DFT results

According to GFN1-xTB (tight binding), SiGe7 [P-43m] (-2% biaxial strain in the (110) plane) (remark: without LO-TO splitting) has a highest Γ-point phonon frequency of 332 cm⁻¹.
According to PBE+D3(BJ), GaInSeTe [P6̄m2] (uniaxial strain ∥ [112̄0]: +1.2%) (remark: without LO-TO splitting) has a highest Γ-point phonon frequency of 275 cm⁻¹.
At the GFN1-xTB (tight binding) level, ordered Ge₀.₁₂₅Si₀.₈₇₅ [Pm] (remark: without LO-TO splitting) shows a highest Γ-point phonon frequency of 443 cm⁻¹.
At the SevenNet-l3i5 (machine-learned potential) level, MoTa [Pm3̄m] (remark: without LO-TO splitting) shows a highest Γ-point phonon frequency of 158 cm⁻¹.
According to PBE, W₂VTa [P2/m] (remark: without LO-TO splitting) has a highest Γ-point phonon frequency of 276 cm⁻¹.
At the PET-OMat-S (machine-learned potential) level, ordered Ga₀.₂₅Al₀.₇₅ [Cmmm] (remark: without LO-TO splitting) shows a highest Γ-point phonon frequency of 311 cm⁻¹.
According to SevenNet-l3i5 (machine-learned potential), InAlPAs [R3m] (-1.5% biaxial strain in the (0001) plane) (remark: without LO-TO splitting) has a highest Γ-point phonon frequency of 376 cm⁻¹.
At the PBE+D3(BJ) level, nantokite (CuCl) (under biaxial strain of +0.75% in the (110) plane) (remark: without LO-TO splitting) shows a highest Γ-point phonon frequency of 167 cm⁻¹. Experimentally, unstrained CuCl (F-43m) has a highest zone-centre phonon of 173 cm⁻¹ (single crystal, 80 K, Raman).
At the PBE level, Ti₂CN [P4/mmm] (uniaxial strain ∥ [100]: +1.6%) (remark: without LO-TO splitting) shows a highest Γ-point phonon frequency of 596 cm⁻¹.
At the MACE-MPA-0 (machine-learned potential) level, cubic GaLaO₃ (external pressure of 4 GPa) (remark: without LO-TO splitting) shows a highest Γ-point phonon frequency of 637 cm⁻¹.
According to PBE, a sheet of GaSe (remark: without LO-TO splitting) has a highest Γ-point phonon frequency of 300 cm⁻¹.
According to LDA, Al₂GaSb₃ [P3m1] (remark: without LO-TO splitting) has a highest Γ-point phonon frequency of 331 cm⁻¹.
According to PET-MAD-S 1.6 (machine-learned potential), ordered Cd₀.₅Zn₀.₅Te [P3m1] (remark: without LO-TO splitting) has a highest Γ-point phonon frequency of 174 cm⁻¹.
At the PET-OMat-S (machine-learned potential) level, Co₉LaMg₂ [R3̄m] (remark: without LO-TO splitting) shows a highest Γ-point phonon frequency of 291 cm⁻¹.
According to PBE+D3(BJ), H₂CdO₂ [P3̄m1] (under biaxial strain of -0.8% in the (0001) plane) (remark: without LO-TO splitting) has a highest Γ-point phonon frequency of 3685 cm⁻¹. In the lab, unstrained H2CdO2 (P-3m1) shows a highest zone-centre phonon of 3607 cm⁻¹ (powder, infrared absorption).
At the PBE level, In₄PAs₂Sb [Pm] (remark: without LO-TO splitting) shows a highest Γ-point phonon frequency of 281 cm⁻¹.
According to PBE, TiSiO₄ [F4̄3m] (remark: without LO-TO splitting) has a highest Γ-point phonon frequency of 1053 cm⁻¹.
At the MACE-MPA-0 (machine-learned potential) level, YAlO3 [Pm-3m] (on the lattice of LaAlO3) (remark: without LO-TO splitting) shows a highest Γ-point phonon frequency of 635 cm⁻¹.
According to PET-OMat-S (machine-learned potential), Pt3S4 [Fd-3m] (remark: without LO-TO splitting) has a highest Γ-point phonon frequency of 398 cm⁻¹.
According to PBE, ordered K₀.₅Rb₀.₅Au [Fm3̄m] (under biaxial strain of -0.8% in the (001) plane) (remark: without LO-TO splitting) has a highest Γ-point phonon frequency of 96 cm⁻¹.
At the PET-MAD-S 1.6 (machine-learned potential) level, PdAgKBr₄ [Pmmm] (remark: without LO-TO splitting) shows a highest Γ-point phonon frequency of 250 cm⁻¹.
According to GFN1-xTB (tight binding), Ga₅PAs₃Sb [R3m] (remark: without LO-TO splitting) has a highest Γ-point phonon frequency of 297 cm⁻¹.
According to PBE, Al2NP [R3m] (remark: without LO-TO splitting) has a highest Γ-point phonon frequency of 628 cm⁻¹.
At the PBE level, wurtzite MgTe (external pressure of 1.5 GPa) (remark: without LO-TO splitting) shows a highest Γ-point phonon frequency of 267 cm⁻¹.